Computed values

Task: estimate the RPBE result for Ti$_5$Pt$_5$Ge$_3$Si$_2$ (space group #160) ((0001)-plane biaxial strain: +2.4%).
Answer: theoretical band gap 0.68 eV

Q: What does DFT (PBE) give for Rb$_2$MnS$_2$ (space group #72)?
A: The theoretical band gap is 1.11 eV.

Task: estimate the DFT (PBEsol) result for SnSi$_3$C$_2$Ge$_2$ (space group #25) ((100)-plane biaxial strain: +2.4%, cell clamped out of plane).
Answer: theoretical band gap 0.00 eV

Q: What does HSE06 hybrid DFT give for alpha-quartz GeO2 (space group P3221)?
A: The theoretical band gap is 5.35 eV.
As measured, it has a band gap of 6.6 eV (hexagonal, quartz type).

Task: estimate the HSE06 hybrid DFT result for WMoSe$_2$Te$_2$ (space group #187) ((0001)-plane biaxial strain: -1.5%).
Answer: theoretical band gap 0.93 eV

Q: What does WC give for Ga2PAs (space group Pmc21)?
A: The theoretical band gap is 0.77 eV.
Experimentally, Ga2PAs (alloy, F-43m) has a band gap of 2.0 eV (300 K).

Q: What does DFT (PBEsol) give for beta-Ti3Au (space group Pm-3n) (+1% biaxial strain in the (001) plane)?
A: The theoretical band gap is 0.00 eV.
When unstrained Ti3Au (A15, Pm-3n) is measured, the band gap is 0 eV (a metal, no gap).

Q: What does HSE06 hybrid DFT give for In3Sb (space group Fm-3m)?
A: The theoretical band gap is 0.00 eV.

Q: What does HSE06@PBE give for InAlPAs (space group R3m)?
A: The theoretical band gap is 1.51 eV.

Task: estimate the LAK result for GeSb$_2$S$_2$Te$_2$ (space group #160) (under an applied pressure of 6 GPa).
Answer: theoretical band gap 0.00 eV

Q: What does B3LYP give for tetragonal perovskite barium metatitanate?
A: The theoretical band gap is 3.54 eV.
Experiment gives it a band gap of 3.2 eV (tetragonal, approximate).

Q: What does DFT-LDA give for Cr$_6$Cu$_2$CN (space group #225) ((111)-plane biaxial strain: +1.2%)?
A: The theoretical band gap is 0.00 eV.

Task: estimate the LAK result for TiWO$_5$ (space group #38).
Answer: theoretical band gap 0.00 eV

Task: estimate the HSEsol result for SrTiO$_3$ (strontium titanium trioxide) (space group #38).
Answer: theoretical band gap 3.27 eV
Experimentally, SrTiO3 (cubic perovskite, Pm-3m) has a band gap of 3.2 eV.

Task: estimate the PBE+D3(BJ) result for WReS2Te2 (space group P-6m2) (on the lattice of TiReS2Te2).
Answer: theoretical band gap 0.00 eV

Q: What does RPBE give for Mg3F2Br4 (space group I4/mmm)?
A: The theoretical band gap is 3.46 eV.

Q: What does HSE06@PBE give for TaSbO$_5$ (space group #6) (under uniaxial strain of +3.6% in the [010] direction)?
A: The theoretical band gap is 2.20 eV.

Task: estimate the r2SCAN meta-GGA result for In$_2$GaTe$_2$Se (space group #71) (under an applied pressure of 3 GPa).
Answer: theoretical band gap 0.00 eV

Task: estimate the GW (G₀W₀@PBE) result for InGa$_2$AlSb$_4$ (space group #25) (under an applied pressure of 6 GPa).
Answer: theoretical band gap 1.14 eV

Q: What does HSE06 hybrid DFT give for GaInO$_3$ (space group #161)?
A: The theoretical band gap is 3.40 eV.
In the lab, GaInO3 (β-Ga2O3 type, C2/m) shows a band gap of 3.3 eV (approximate).

Q: What does HSE06@PBE give for anatase-type zirconium(IV) oxide?
A: The theoretical band gap is 5.87 eV.
Experimentally, ZrO2 (phase not stated) has a band gap of 6.0 eV (298 K).

Task: estimate the DFT (PBE) result for Sc$_2$InGaO$_6$ (space group #146) ((10$\bar{1}$0)-plane biaxial strain: -2.25%).
Answer: theoretical band gap 3.24 eV

Task: estimate the HSE06@PBE result for Cd2SSe (space group P3m1) (-1.5% uniaxial strain along [0001]).
Answer: theoretical band gap 1.53 eV

Q: What does LDA+SOC give for Ga$_3$PAs$_2$ (space group #25)?
A: The theoretical band gap is 0.65 eV.